DFT results

With HSE, we obtain for monoclinic LuO(OH) (P21/m, No. 11) a ΔH_f of -2.71 eV atom⁻¹. With r²SCAN, we obtain for a (011) slab of orthorhombic Cu4TeS3 (Pmn21, No. 31) a γ_surf of 0.40 J m⁻². Calculations on monoclinic Si2TeS (P21/m, No. 11) with evGW0 from r²SCAN yield a minimum vertical QP gap in eigenvalue-only self-consistent GW with fixed W (evGW0) of 0.61 eV. Calculations on tetragonal VSeCl (I-4m2, No. 119) with r²SCAN yield a frequency of the highest optical mode at q = 0 neglecting LO–TO splitting of 334 cm⁻¹, an IR intensity ratio I_max/ΣI of 54 %, an integrated molar absorption coefficient of the strongest IR line of 144 km/mol per formula unit, a total IR intensity per unit volume of 4.07 km/mol per Å³ and a frequency ω of the phonon with the highest infrared intensity of 240 cm⁻¹. With r²SCAN+rVV10, we obtain for the (111) surface of SrGeOSe2 (P212121) a γ_surf of 0.62 J m⁻². With r²SCAN, we obtain for a (11-20) slab of hexagonal CaYCuAs2 (P63mc, No. 186) an E_vac − E_VBM of 4.12 eV. With r²SCAN+rVV10, we obtain for rhombohedral Ge4Te3Se (R3m, No. 160) a net magnetization of 0.00 Bohr magnetons per atom. Calculations on rhombohedral CaMnF6 (R-3, No. 148) with r²SCAN+U (remark: without scattering by spins) yield a κ_L along a at room temperature (BTE, r2SCAN+U) of 1.51 W/(m K), a b-axis κ_L at room temperature from the phonon BTE with r2SCAN+U of 1.51 W/(m K), a r²SCAN+U Boltzmann transport lattice thermal conductivity κ_lat along [001] at room temperature of 2.19 W/(m K), a lattice thermal conductivity along the most conductive direction at room temperature (BTE, r2SCAN+U) of 2.19 W/(m K) and a r2SCAN+U BTE mean phonon thermal conductivity at room temperature neglecting phonon-isotope scattering of 1.74 W/(m K). Calculations on Al2Mo3O12 (Pbcn) with MPB, on r²SCAN with the gap of HSE06 yield a shortest anomalous-dispersion wavelength λ_min of a waveguide of 726 nm. With r²SCAN, we obtain for orthorhombic CoAl4 (Cmmm, No. 65) a rigidity modulus of 75 GPa and a modulus of elasticity in tension of 185 GPa. Calculations on monoclinic Cu2B2Se3S (C2, No. 5) with r²SCANh yield a low-frequency dielectric constant of 9.0. Calculations on tetragonal HgBeTe2 (I-42d, No. 122) with AMSET without the carriers' screening of phonons (r²SCAN's bands fitted to HSE06's, with spin-orbit coupling) yield an electron mobility at 600 K (AMSET) of 34 cm2/V·s, an n-type PF_max at 600 K calculated with AMSET of 25.8 μW/(cm K²), an AMSET-predicted Seebeck coefficient α at 600 K for 10¹⁹ cm⁻³ electron doping of -405 μV/K, a zT_max (n-type, 600 K, assumed κ_lat) of 0.87, an AMSET electron mobility along the second-best axis at 600 K of 47 cm2/V·s and a polar optical phonon scattering rate of electrons in the pure crystal at 600 K of 132.4 per ps. With r²SCAN+rVV10, we obtain for tetragonal SrN2 (I4/mmm, No. 139) a volume per atom of 15.2 Å³ per atom. Calculations on monoclinic Ni2Ru (C2/m, No. 12) with r²SCAN yield a compression modulus of 245 GPa. Calculations on trigonal Li2Ti4O9 (P-3c1, No. 165) with HSE yield a volume per atom of 10.0 Å³ per atom. With r²SCAN+rVV10, we obtain for cubic In3GaAs4 (P-43m, No. 215) a net magnetization of 0.00 Bohr magnetons per atom. With r²SCAN, for the best-conducting or the mean polarisation, we obtain for cubic Tl2Mn2O7 (Fd-3m, No. 227) a threshold energy for interband transitions to give ε″ = 1 (most conductive or averaged polarisation) of 2.07 eV. Calculations on tetragonal Ir3Si (I4/mcm, No. 140) with r²SCAN yield a transport spin polarisation P_t (negative for minority spin) of 0.00 %, a minimum directional plasma frequency of 2.44 eV, an ω_p (maximum over directions) of 2.82 eV, a ρλ product of 19.4 10⁻¹⁶ Ω m², a product of bulk resistivity and mean free path along the most favourable axis of 18.4 10⁻¹⁶ Ω m² and a ρλ along the worst axis of 19.9 10⁻¹⁶ Ω m². With Ziman's formula (on r²SCAN's electron-phonon coupling, with PBEsol's spin-orbit correction), we obtain for rhombohedral Hf3TiN4 (R-3m, No. 166) a r2SCAN phonon-limited temperature coefficient of resistivity α at room temperature with any correction for spin-orbit coupling of 0.406 % per K. Calculations on tetragonal NdScSi (I4/mmm, No. 139) with r²SCAN+rVV10 yield a rigidity modulus of 50 GPa and a modulus of elasticity in tension of 122 GPa. With Meep, on r²SCAN+rVV10, we obtain for monoclinic Hg3Se2S (Cc, No. 9) a WGP extinction ratio at 365 nm of 14.2 dB and a pass-axis transmittance of the wire grid at 365 nm of 69 %. With r²SCAN's bands fitted to HSE06's (with spin-orbit coupling), we obtain for cubic HgCd7Te8 (F-43m, No. 216) a HSE06+SOC band gap of the bands used of 1.00 eV. Calculations on trigonal Bi4GeTe7 (P-3m1, No. 164) with r²SCAN+rVV10 yield a lowest zone-centre optical mode frequency of 12 cm⁻¹ and a highest Γ-point phonon frequency including LO–TO splitting of 153 cm⁻¹. With r²SCAN, we obtain for Ni5Zn2Si (I4/mmm) a middle principal plasma frequency normalised by the highest of 0.74, a solar absorptance of a flat surface of 38 %, a luminous transmittance in daylight (10 nm film) of 30 %, a plasmonic FOM (−Re ε/Im ε) at 633 nm of 0.53, a reflectivity R(λ = 633 nm) of 63 % and a variation of reflectance R with polarisation at 633 nm of 14 points. With r²SCAN, we obtain for trigonal TiAl4C4 (P-3m1, No. 164) a calculated band-gap energy of 0.00 eV. Calculations on a (001) slab of monoclinic KTaS5 (P21/c, No. 14) with r²SCAN yield a γ_surf of 0.14 J m⁻². Calculations on orthorhombic LiSrYS3 (Cmcm, No. 63) with r²SCAN yield a net magnetization of 0.00 Bohr magnetons per atom. With r²SCAN, harmonic, we obtain for orthorhombic PbHg2O4 (Pbam, No. 55) a lowest zone-centre optical mode frequency calculated with r2SCAN (negative if imaginary) of 26 cm⁻¹, a r2SCAN wavenumber of the highest optical mode at Γ excluding the non-analytical term of 517 cm⁻¹, a lowest wavenumber of the cell-doubling phonons calculated with r2SCAN (negative if imaginary) of 21 cm⁻¹, a frequency of the most unstable phonon mode from r2SCAN (negative, or 0 if all modes are stable) of 0 cm⁻¹, a highest frequency in the r²SCAN phonon dispersion of 518 cm⁻¹ and a r2SCAN phonon frequency averaged over all modes of 237 cm⁻¹. Calculations on monoclinic Cu2Ga2Te3S (C2, No. 5) (gap: own, wavelength: 589, thickness: 500) with r²SCAN yield a calculated blueshift of the optical absorption onset from the electronic band gap of 0.12 eV, a calculated Kane energy parameter of the lowest vertical band-to-band transition of 2.11 eV, an optical constant n at 589 nm of 3.65 and a refractive-index anisotropy at 589 nm of 0.147. With r²SCAN, we obtain for monoclinic CoGeS (P21/c, No. 14) a ΔH_f of -0.36 eV atom⁻¹. Experimentally, MnMoO4 (C2/m) has a volume of 14.23 Å³/atom (diffraction). With HSE, we obtain for wolframite-type MnMoO4 a volume per atom of 11.4 Å³ per atom. With linear response in r²SCAN, we obtain for rhombohedral Zr6Ti12O (R-3m, No. 166) an electron-phonon coupling constant λ of 0.636.